First-principles data

Cs1 Lu1 S2 (space group R3̄m, rhombohedral)
functional: DFT (LDA)
hole mass (harmonic mean over directions): 0.492 m_e

tetragonal germanium(IV) sulfide (space group I4̄2d, tetragonal)
functional: SevenNet-0 (machine-learned potential)
remark: doubtful: it relaxed to a cell whose proportions differ from the given one's by over 8%
volume: 25.1 Å³ per atom
experimental value: volume 22.88 Å³/atom (diffraction)

Ga1 Ge2 Sb1 Te5 (space group P3m1, trigonal), under biaxial strain of -2.4% in the (0001) plane
functional: rev-vdW-DF2
lattice constant a: 4.094 Å
lattice constant c: 17.19 Å
density: 6.487 g/cm³
mean distance to the nearest neighbour: 2.901 Å
shortest distance from Ga to its first shell of neighbours: 2.750 Å
longest distance from Ga to its first shell of neighbours: 3.079 Å

rock-salt silicon carbide (space group Fm3̄m, cubic)
functional: optB88-vdW
density of states within about 0.2 eV of the Fermi level: 0.152 states/eV per atom
mean Fermi velocity: 5.003 10⁵ m/s

wurtzite SiGe
functional: GFN1-xTB (tight binding)
longitudinal speed of sound in a polycrystal: 5.910 km/s
transverse speed of sound in a polycrystal: 3.235 km/s
elastic Debye temperature: 376.7 K

Co3Pt2Ni3 (space group P-4m2), -1% biaxial strain in the (001) plane
functional: CHGNet 0.3.0 (machine-learned potential)
energy relative to the unstrained cell: 1.089 meV/atom
mean in-plane stress, positive in tension: -1.315 GPa

S7 Te1 Ti4 (space group Pm, monoclinic), under biaxial strain of -1% in the (001) plane
functional: PBE+D3(BJ)
lattice constant a: 5.752 Å
lattice constant b: 3.260 Å
lattice constant c: 12.25 Å
density: 3.930 g/cm³
mean distance to the nearest neighbour: 2.421 Å
shortest distance from Ti to its first shell of neighbours: 2.332 Å

zinc-blende aluminum arsenide (space group F4̄3m, cubic), uniaxial strain ε = +2.4% along [001]
functional: DFT-PBE
mean electron mass: 0.33 electron masses
experimental value: unstrained AlAs (F-43m): electron mass 0.71 m_e (low temperature)

S1 Se3 Ti2 (space group P3m1, trigonal)
functional: PBE+D3(BJ)
shear modulus (Hill average): 17.96 GPa
Young's modulus (Hill average): 47.58 GPa
elastic constant C11: 128.1 GPa
elastic constant C12: 43.26 GPa
elastic constant C13: 19.53 GPa
elastic constant C33: 46.33 GPa

hafnium orthosilicate (space group P4̄2₁m, tetragonal)
functional: DFT-PBE
static permittivity: 35.7
experimental value: HfSiO4 (amorphous): static permittivity 11

phenacite-type germanium(IV) nitride
functional: DFT-PBEsol
lattice constant a: 8.051 Å
lattice constant c: 3.082 Å
density: 5.258 g/cm³
mean distance to the nearest neighbour: 1.836 Å
shortest distance from N to its first shell of neighbours: 1.834 Å
longest distance from N to its first shell of neighbours: 1.848 Å
experimental value: a = 8.038, c = 3.074 Å (β); Ge3N4 (hexagonal): density 5.25 g/cm³ (powder, 298 K)

InGaSSe (space group R3m), +0.8% biaxial strain in the (0001) plane
functional: PBE+D3(BJ)
theoretical band gap: 0.60 eV